[PBE+U] SrFePO₅ [C2]: ΔEf = -2.6 eV per atom
[PBE+D3(BJ)] In2GaAlSb4 [R3m]: ΔEf = -0.1 eV per atom
[PET-MAD-S 1.6 (machine-learned potential)] K2Au4CdS4 [Ibam]: ΔEf = -0.7 eV per atom
[MACE-MPA-0 (machine-learned potential)] C40 MoSi₂: ΔEf = -0.5 eV per atom; vs observed: MoSi2 (I4/mmm): formation enthalpy -132 kJ/mol (298 K, Knudsen effusion)
[GGA-PBE] SrPbZr₂O₆ [Pmm2] (remark: doubtful: it includes the strain energy of another functional's geometry): ΔEf = -3.0 eV per atom
[GGA-PBEsol] BiNbSe₄ [Cmmm]: ΔEf = -0.3 eV per atom
[GGA-PBE] Ta₅VC₄ [P3̄m1] (remark: doubtful: it includes the strain energy of another functional's geometry): ΔEf = -0.3 eV per atom
[PET-OMat-S (machine-learned potential)] Sc3GaN4 [R-3m]: ΔEf = -1.5 eV per atom
[r2SCAN meta-GGA] SrPbTi₂O₆ [Pmn2₁]: ΔEf = -3.0 eV per atom
[GGA-PBEsol] GaInAsBi [Pmm2]: ΔEf = 0.0 eV per atom
[GGA-PBE] TbTiFe11C [Imm2]: ΔEf = -0.1 eV per atom
[MACE-MPA-0+D3(BJ) (machine-learned potential)] AgSO3 [P21/m]: ΔEf = -0.7 eV per atom
[DFT-LDA] HgSiF6 [P4/mmm]: ΔEf = -2.2 eV per atom
[GGA-PBEsol] CaCd₂ZnO₄ [P3m1]: ΔEf = -1.6 eV per atom
[PBE+D3] Zn4SeTe3 [P-4m2]: ΔEf = -0.5 eV per atom
[rev-vdW-DF2] Ge₂Sc₂Te₅ [R3m]: ΔEf = -0.7 eV per atom